Calculated properties

* In4BiSb3 (P-43m, #215), ε_[001] = +2.4%, uniaxial: MACE-MPA-0 (machine-learned potential) elastic strain energy 1.736 meV atom⁻¹, uniaxial stress (tension positive) 0.659 GPa
* NiCu2Zn (Fm-3m, #225): DFT-HSE06 volume per atom 11.9 Å³ per atom [observed: NiCu2Zn (P4/mmm): volume = 12.01 Å³/atom (diffraction)]
* Sc2InGa2N5 (I4mm): PET-OMAD-S (machine-learned potential) (remark: without LO-TO splitting) top zone-centre optical mode 694 cm⁻¹
* CdGeTeO6 (P312, #149): DFT-r2SCAN conduction-band effective mass 0.29 m_e
* ordered BaHf0.5Zr0.5SiO5 (P-1, #2): DFT-r2SCAN highest zone-center phonon frequency of the computed cell 939.9 cm⁻¹
* Ta8Ag (I4/mmm, #139): LDA (VWN) near-Fermi-level density of states (DOS, window half-width ≈ 0.2 eV) 0.901 states/eV per atom
* Ag2H6N2IBr (Pm): mBEEF (remark: doubtful: it relaxed to a cell whose proportions differ from the given one's by over 8%) formation energy from the elements -0.41 eV atom⁻¹
* La6MoO12 (R-3, #148), at p = 6 GPa: DFT-PBEsol (remark: without LO-TO splitting) top zone-centre optical mode 738 cm⁻¹